Calculated properties

crystal, space group, system, theory, remark, result, measured
Mg3HfTi2Ir3Ga3, Imm2, -, TM, doubtful, electron band mass 2.27 m0, -
tetragonal CaNaAsO₄, I4̄, -, PBEsol, -, calculated energy gap 3.76 eV, -
rhombohedral SnRh₂Ba, R3̄m, -, MACE-MPA-0 (machine-learned potential), -, E_form -0.45 eV per atom, -
tetragonal GaFe₇, I4/mmm, -, PBEsol, doubtful: two programs disagree under PBEsol, elastic modulus C12 8.49 GPa, -
cubic W, Pm3̄n, under uniaxial strain of -0.5% in the [110] direction, r²SCAN+SOC, -, volume per atom 16.1 Å³/atom, unstrained W (Pm-3n): volume 16.42 Å³/atom (diffraction)
rhombohedral AlCdSbSe, R3m, -, r²SCAN, -, hole conductivity effective mass (directional harmonic mean) 0.209 m0; Hill shear modulus 23.84 GPa; Young's modulus E in the Hill approximation 62.19 GPa; elastic modulus C11 88.92 GPa; elastic modulus C12 35.21 GPa, -
tetragonal ordered ZrSiSe₀.₂₅S₀.₇₅, I4mm, -, r²SCAN, -, crystal density 5.151 g/cm3; ⟨dNN⟩ 2.625 Å; a-axis length 5.031 Å; length of lattice vector c 16.62 Å; mean interatomic distance between sulfur and its 5 nearest neighbouring atoms 2.747 Å; mean interatomic distance between selenium and its 5 nearest neighbouring atoms 2.760 Å, -
orthorhombic AlYO₃, Pnma, at p = 6 GPa, r²SCAN, -, volume per atom 9.9 Å³/atom, AlYO3 (P63/mmc) at ambient pressure: volume 12.34 Å³/atom (diffraction)
HfNi2Si2, I4/mmm, at 5 GPa, r²SCAN-L, -, density of states within about 0.2 eV of the Fermi energy 0.522 states/eV per atom, -
tetragonal ordered Mg₀.₄Zn₀.₆O, I4̄m2, -3% isotropic strain within the (001) plane, HSE06, -, calculated min. direct gap 3.092 eV, "Mg0.4Zn0.6O (alloy, wurtzite, P63mc): optical gap 4.35 eV (film, 298 K, approximate, excitonic absorption edge, barrier layers, optical transmittance)"
rhombohedral SrNaTeI, R3m, -, r²SCAN, -, hole conductivity effective mass (directional harmonic mean) 0.893 m0, -
CaNi4SiP2, P4/mmm, -, PBEsol, -, E_form -0.76 eV per atom, -
rhombohedral SnAg₅, R32, -, r²SCAN, -, crystal density 9.987 g/cm3; ⟨dNN⟩ 2.941 Å; a-axis length 5.114 Å; length of lattice vector c 14.49 Å; mean interatomic distance between silver and its 12 nearest neighbouring atoms 2.954 Å, -
M'-TaGdO₄, -, -, TASK, -, total magnetic moment per atom 1.17 μ_B/atom, "TaGdO4 (C2/c): saturation moment per atom 1.147 μB (powder, saturating magnetisation at 2 K and 9 T)"
trigonal ordered NbTe₀.₅Se₁.₅, P3m1, -, rVV10, -, softest optical mode frequency at q = 0 (negative if unstable) 23.99 cm-1, -
hexagonal AuCu₃Ba₄, P6̄m2, -, HSE06, -, bulk modulus B0 17 GPa, -